SevenNet-l3i5 (machine-learned potential) predicts that Th2Tl (I4/mcm) has a formation enthalpy of -0.10 eV atom⁻¹. GGA-PBE gives cubic cadmium sulfide (F-43m) (at 4 GPa) (remark: doubtful) an ε(0) of 9.3. When CdS (P63mc) at ambient pressure is measured, the static permittivity is 8.9 (300 K). GGA-PBEsol predicts that Pt6GeSi2 (P-62m) has a mean atomic volume of 14.7 Å³ per atom. GGA-PBEsol predicts that TaV2MoSe6 (R3) (remark: doubtful: it includes the strain energy of another functional's geometry) has a formation enthalpy of -0.58 eV atom⁻¹. r²SCAN predicts that rutile GeO2 (P42/mnm) (+1.5% biaxial strain in the (001) plane) has a mean atomic volume of 9.5 Å³ per atom. Measurements on unstrained GeO2 (P42/mnm) find a volume of 9.23 Å³/atom (diffraction). r²SCAN gives SnZnO2 (P4mm) (remark: doubtful: it includes the strain energy of another functional's geometry) a formation enthalpy of -1.24 eV atom⁻¹. vdW-DF-cx predicts that WPtS4 (P2/m) (at 1.5 GPa) has a mean atomic volume of 17.8 Å³ per atom. r²SCAN gives V2TaNbO8 (Imm2) (no spin) a calculated Eg of 0.00 eV. PBE0@PBE predicts that Al3AsSb2 (Imm2) (-1% biaxial strain in the (001) plane) has a calculated minimum direct energy gap of 2.413 eV. GGA-PBEsol gives HZO (HfZrO4) (P-4m2) (+2.4% shear strain between [001] and [110]) (remark: without LO-TO splitting) a highest-frequency Γ mode without LO–TO splitting of 657 cm-1. PBE+D3(BJ) predicts that HfZrSn2S8 (P3m1) (-0.8% biaxial strain in the (0001) plane) has an effective mass of electrons of 0.60 m_e. GGA-PBEsol gives Na6S5O (P31m) (+3.6% biaxial strain in the (0001) plane) an effective mass of electrons of 0.34 m_e.